{"formula": "C2H8FN4O4P", "sg": "Cc", "xc": "r2SCAN+rVV10", "volume per atom [Å3/atom]": 9, "expt.": "volume = 9.40 Å³/atom (120 K, diffraction)"}
{"formula": "Np3LiK4O12", "sg": "Im-3m, No. 229", "xc": "r²SCAN", "conduction-band density-of-states effective mass [m₀]": 28, "effective conduction band density of states (300 K) [per cm³]": 3.8e+21, "energy offset of the next same-spin conduction band [eV]": 0.48, "valence band DOS mass [m₀]": 30, "valence band effective density of states Nv at 300 K [per cm³]": 4.1e+21, "energy offset ΔE to the next same-spin valence band [eV]": 0.73}
{"formula": "OsNiNa2O6", "sg": "P21/c, No. 14", "xc": "r2SCAN+U", "mean Na Bader volume [Å³]": 7.6, "mean Ni Bader volume [Å³]": 8.4, "mean Os Bader volume [Å³]": 8.8, "mean O Bader volume [Å³]": 12.6}
{"formula": "BiPmBa2O6", "sg": "C2/m, No. 12", "xc": "r²SCAN", "average net Bader charge per Ba atom [e]": 1.59, "average net Bader charge per Pm atom [e]": 2.17, "average net Bader charge per Bi atom [e]": 2.59, "average net Bader charge per O atom [e]": -1.32}
{"formula": "EuRbI3", "sg": "Cmcm, No. 63", "xc": "r2SCAN+rVV10", "conduction-band density-of-states effective mass [m₀]": 0.48, "effective conduction band density of states (300 K) [per cm³]": 8.3e+18, "energy offset of the next same-spin conduction band [eV]": 0.06, "absolute energy difference between the majority- and minority-spin conduction band edges [eV]": 0.47, "effective mass of holes [m₀]": 37, "valence band DOS mass [m₀]": 23}
{"formula": "KCrBrCl2", "sg": "P4/mmm", "xc": "r2SCAN+U+rVV10", "K 3p electron count per atom (filled states)": 6.0, "DOS-weighted average of E − EF over occupied K 3p states [eV]": -14.34, "Cr 3d electron count per atom (filled states)": 4.7, "DOS-weighted average of E − EF over occupied Cr 3d states [eV]": -2.55, "Br 4p electron count per atom (filled states)": 5.6, "DOS-weighted average of E − EF over occupied Br 4p states [eV]": -3.78}
{"formula": "ZrPt5P", "sg": "P4/mmm", "xc": "r²SCAN", "closest Pt–P contact distance [Å]": 2.46, "closest Zr–Pt contact distance [Å]": 2.83}
{"formula": "YSc3Ni2", "sg": "Pmc21", "xc": "r²SCAN", "modulus of rigidity [GPa]": 27.1, "E-modulus [GPa]": 72.3, "Poisson's ratio σ": 0.34, "density ρ [g/cm^3]": 4.60, "B [GPa]": 73.4, "Ranganathan–Ostoja-Starzewski anisotropy index": 0.28}
{"formula": "Nb2CrO6", "sg": "C2/m, No. 12", "xc": "r2SCAN+U", "net spin moment [μB per atom]": 0.0}
{"formula": "Ta2AuZn", "sg": "Cmm2", "xc": "r²SCAN", "tantalum 5d density of states at the Fermi energy per eV per tantalum atom": 0.79, "gold 5d density of states at the Fermi energy per eV per gold atom": 0.12, "zinc 3d density of states at the Fermi energy per eV per zinc atom": 0.015}
{"formula": "Bi2ZnBa", "sg": "P4/nmm, No. 129", "xc": "r2SCAN+rVV10", "mean interband ε″ (800–2500 nm)": 4.6}
{"formula": "Al2PtPd2IrTi2", "sg": "P-4m2, No. 115", "xc": "r²SCAN", "volume per atom [Å3/atom]": 15}